compound & symmetry & case & theory & remark & result & measured \\
\hline
WC-type tantalum monocarbide & P-6m2, no. 187 & - & DFT-PBE & - & density of electronic states g(E) within roughly 0.2 eV on either side of the Fermi level 0.808 states/eV per atom; average Fermi velocity 3.742 10⁵ m/s & - \\
ordered W0.5Mo0.5Te2 & P-6m2, no. 187 & under 6 GPa & r²SCAN+rVV10 & - & lowest zone-center optical phonon frequency (negative if imaginary) 37.27 cm⁻¹ & - \\
TiSi3O8 & P3m1 & - & DFT-PBEsol & - & lattice parameter a 5.381 Å; unit-cell parameter c 8.979 Å; ρ_calc 1.918 g/cc; mean distance to the closest neighbouring atom 1.630 Å & - \\
Li4NbAu3O8 & C2/m & - & revPBE & - & enthalpy of formation -1.1 eV atom⁻¹ & - \\
Zr2S3Se & - & sheet & DFT-HSE06 & - & calculated lowest direct band-gap energy E_dir 1.906 eV & - \\
ordered Ba0.5Sr0.5ZrO3 & P4/mmm, no. 123 & under 3 GPa & DFT-r2SCAN & - & volume per atom 14 Å³ per atom & - \\
CdIn2SnO6 & P-6m2 & - & DFT-r2SCAN & - & lattice parameter a 3.568 Å; unit-cell parameter c 12.56 Å; ρ_calc 6.673 g/cc; mean distance to the closest neighbouring atom 2.075 Å & - \\
HfTaSi2 & P4/mmm, no. 123 & - & rev-vdW-DF2 & - & density of electronic states g(E) within roughly 0.2 eV on either side of the Fermi level 0.507 states/eV per atom; average Fermi velocity 5.093 10⁵ m/s & - \\
AIS & Ama2, no. 40 & - & revTPSS & doubtful: it includes the strain energy of another functional's geometry & ΔE relative to the I-42d configuration 46.22 meV atom⁻¹ & - \\
theta-tantalum mononitride & - & (0001) biaxial strain, ε = -3% & SCAN & - & volume per atom 10 Å³ per atom & unstrained TaN (P-6m2): volume 10.78 Å³/atom (diffraction) \\
TeSe5 & C2 & -1.2% biaxial strain in the (001) plane & PBE+D3(BJ) & - & lattice parameter a 13.97 Å; unit-cell parameter b 8.081 Å; unit-cell parameter c 5.318 Å; ρ_calc 5.778 g/cc; mean distance to the closest neighbouring atom 2.496 Å; min. Te–1NN distance 2.625 Å & - \\
Hf2TiNbO8 & P1, no. 1 & - & SevenNet-0 (machine-learned potential) & - & bulk modulus B0 154 GPa & - \\
cubic BAs & F-43m & -2.4% biaxial strain in the (001) plane, other dimensions held & GW (G₀W₀@PBE) & - & calculated lowest direct band-gap energy E_dir 4.058 eV & unstrained BAs (zinc blende, F-43m): smallest direct gap 4.12 eV (300 K, spectroscopic ellipsometry) \\
Ti4Cr2AlSn & R-3m, no. 166 & - & optB86b-vdW & - & enthalpy of formation -0.2 eV atom⁻¹ & - \\
ordered Sn0.5Si0.5 & Pmma, no. 51 & - & PW91 & - & density of electronic states g(E) within roughly 0.2 eV on either side of the Fermi level 0.142 states/eV per atom & - \\
cubic CaTiO3 & Pm-3m & at 1.5 GPa & LAK & doubtful & mh* (harmonic average over directions) 1.184 m₀ & - \\